DFT results

| Compound | Symmetry | Case | Method | Magnetic moment [μB per atom] | experiment |
|---|---|---|---|---|---|
| vanadium iron boride V3Fe3B | Fd-3m | - | DFT-PBE | 0.52 | - |
| vanadium iron chloride VFeCl6 | - | 2D sheet | revPBE | 0.38 | - |
| intermetallic Fe6PtPd5 | P4/mmm | uniaxial strain ε = -1.6% along [100] | DFT-PBE | 1.62 | - |
| VCuI2F | C2/m | - | DFT-PBEsol | 0.00 | - |
| ScBiTi2O6 | R3 | - | DFT-r2SCAN | 0.20 | - |
| Sr2CoMoO6 | Fm-3m | at 2 GPa | optB88-vdW | 0.10 | - |
| LaCo9Ge4 | I4/mcm | - | DFT-PBE | 0.50 | - |
| tungsten vanadium selenide WVSe4 | P-6m2 | - | DFT-r2SCAN | 0.16 | - |
| cadmium iron vanadium oxide Cd3Fe3VO8 | C2/m | - | DFT-r2SCAN | 0.19 | - |
| Au2Mn2AsSb | P4mm | - | DFT-PBEsol | 0.05 | - |
| L10 FePt | P4/mmm | +1% biaxial strain in the (001) plane, other dimensions held | DFT (LDA) | 1.54 | unstrained FePt (P4/mmm): net moment = 1.7 μB/atom |
| intermetallic LaFe3Sn2 | P6/mmm | - | DFT-r2SCAN | 1.16 | - |